Computed values

[r2SCAN+D3(BJ)] ZrSn3S7Se (space group P1), neutral Se interstitial, 24-atom cell, from the pure elements (remark: doubtful: it includes the strain energy of another functional's geometry): formation energy = 1.04 eV
[BEEF-vdW] tetragonal Cu2Te2O5Cl2 (space group P-4) (remark: not the ground state): largest local spin magnetic moment μ_spin = 0.572 Bohr magnetons; vs measured: ordered moment 0.88 μB (single crystal, for Cu, 2 K, single-crystal neutron diffraction with polarimetry)
[PBEsol] tetragonal Fe2CoSnN (space group P4/mmm): electronic DOS in a window of about ±0.4 eV centered on the Fermi energy = 0.910 states/eV per atom, degree of spin polarisation around EF = -16.98 %, largest local spin magnetic moment μ_spin = 1.410 Bohr magnetons
[AM05] monoclinic Fe3Pt4Ni2(100) surface (space group C2/m), 15.7 Å thick layer (remark: doubtful: it includes the strain energy of another functional's geometry): surface formation energy = 2.65 J/m2
[r2SCAN] FeNb2S6, two-dimensional structure: electronic DOS in a window of about ±0.4 eV centered on the Fermi energy = 0.200 states/eV per atom, degree of spin polarisation around EF = -19.20 %, largest local spin magnetic moment μ_spin = 2.529 Bohr magnetons
[r2SCAN+D3(BJ)] orthorhombic Sc2HfPd3Ge3 (space group Amm2): electronic DOS in a window of about ±0.2 eV centered on the Fermi energy = 0.564 states/eV per atom
[r2SCAN] hexagonal ZrIr3B4 (space group P63/m): length of lattice vector a = 7.586 Å, c = 3.527 Å
[PBEsol] CaMgAu2 (space group R-3m), (11-20) surface, 4.7 Å film: surface formation energy = 0.81 J/m2
[PBEsol] tetragonal BaAgSF(100) surface (space group P4/nmm), 4.2 Å thick layer: IP = 4.19 eV
[optPBE-vdW] ZrSnS4, two-dimensional structure: theoretical largest spacing between adjacent energy levels near the Fermi level = 1.391 eV, theoretical ε(lowest unoccupied) − ε(highest occupied) = 1.391 eV
[PET-MAD-S 1.6+D3(BJ) (machine-learned potential)] monoclinic Cu2HfS3 (space group P21/m): ΔHf = -1.09 eV atom⁻¹
[PBEsol] orthorhombic Ti3Ir2NiInAl2 (space group Amm2), V_Ti^0 (site 1 of 2), 27-atom cell, chemical potentials of the pure elements: formation energy = 3.34 eV
[r2SCAN+D3(BJ)-ATM+SOC] tetragonal Y5Bi4Se (space group I4/m): electronic DOS in a window of about ±0.2 eV centered on the Fermi energy = 0.247 states/eV per atom
[SOGGA11] trigonal Cr2Se3 (space group P-31c), Zn_Cr (site 2 of 3), 1 of 16 replaced (remark: doubtful: the average over energy may be far from the value at the Fermi level itself, and can even change the other way): degree of spin polarisation around EF = 79.79 %
[HSE06] rhombohedral KBiTe2(11-20) surface (space group R-3m), 4.5 Å thick layer: theoretical direct gap Eg,dir = 2.408 eV
[optPBE-vdW] trigonal MgLaNi2P2 (space group P-3m1): electronic DOS in a window of about ±0.4 eV centered on the Fermi energy = 0.464 states/eV per atom